DFT results

- HgSO4 [C2/c]: DD-r2SCANH with spin-orbit coupling calculated energy gap 5.73 eV; vs observed: HgSO4 (Pmn21): band gap = 4.13 eV (298 K, UV-Vis-NIR transmittance)
- Na4Al3Ti3O12Cl [P1]: r2SCAN calculated energy gap 1.52 eV
- CsGaF3 [Fm-3m]: HSE06 calculated energy gap 5.48 eV
- Ag3Cu2Au3S4 [R-3m]: r2SCAN calculated energy gap 1.14 eV
- Ba3(O2)F4 [C2/m]: HSE06 calculated energy gap 5.24 eV
- La4NiMn3O12 [P-1]: r2SCAN+rVV10 calculated energy gap 0.00 eV
- CoPS [Pca21]: HSE06 calculated energy gap 2.13 eV; vs observed: CoPS (pyrite-type derivative, tetragonal): band gap = 0.4 eV (298 K)
- TlPbI3 [Cmcm]: HSE06 calculated energy gap 2.83 eV; vs observed: band gap = 2.23 eV (powder, 295 K, diffuse reflectance)
- LiGe2N3 [Cmc21], start: r²SCAN: GW (G₀W₀@r2SCAN) calculated energy gap 4.78 eV; vs observed: band gap = 4.16 eV
- Zr4VGaSb2 [I4/mcm]: PBE calculated energy gap 0.00 eV
- Na3In2RhS6 [C2/m]: r2SCANh calculated energy gap 2.65 eV
- Sm2CuFeO6 [P21/c]: HSE06 (remark: 4f levels left out) calculated energy gap 1.67 eV
- Fr3AlCl6 [P42/m]: r2SCAN+rVV10 calculated energy gap 4.99 eV
- Cs2Co2O5 [P-3c1]: r2SCAN calculated energy gap 1.36 eV
- Ba2MnO3 [C2/c]: HSE06 calculated energy gap 3.17 eV
- Hg3Te2I2 [Pmma]: HSE06 calculated energy gap 0.00 eV; vs observed: Hg3Te2I2 (C2/c): band gap = 1.93 eV (direct)
- Sr4AgPSe2 [Cmmm]: HSE06 calculated energy gap 1.52 eV
- K3Nb3O6(BO3)2 [P31m]: PBE calculated energy gap 2.61 eV
- double perovskite Ba2CoReO6: r2SCAN+U calculated energy gap 0.13 eV
- AgInSe2 [R-3m]: HSE06 calculated energy gap 0.26 eV; vs observed: AgInSe2 (I-42d): band gap = 1.2 eV
- BiHg3Br3 [P31m]: HSE06 calculated energy gap 1.48 eV
- SrCaHf2O6 [R3]: PBE0 calculated energy gap 6.87 eV
- IrVO4 [P2/c]: HSE06 calculated energy gap 0.09 eV
- Ba2SrPb2O7 [Pca21]: DD-r2SCANH with spin-orbit coupling calculated energy gap 2.02 eV
- LiSnN [P63mc]: HSE06 calculated energy gap 1.37 eV
- SnF3 [Fm-3m]: r2SCAN calculated energy gap 3.38 eV
- K3Ag3As2 [R-3m]: HSE06 calculated energy gap 1.71 eV
- Sc4N2S3 [C2/m]: HSE06 calculated energy gap 2.39 eV
- Li5Mn3P4 [Pban]: r2SCAN calculated energy gap 0.00 eV
- half-Heusler GdPtBi: r2SCAN+rVV10 calculated energy gap 0.00 eV
- NbI3Br2 [P-1]: r2SCAN+D4 calculated energy gap 1.13 eV
- NbBr2Cl2 [Immm]: HSE06 calculated energy gap 2.04 eV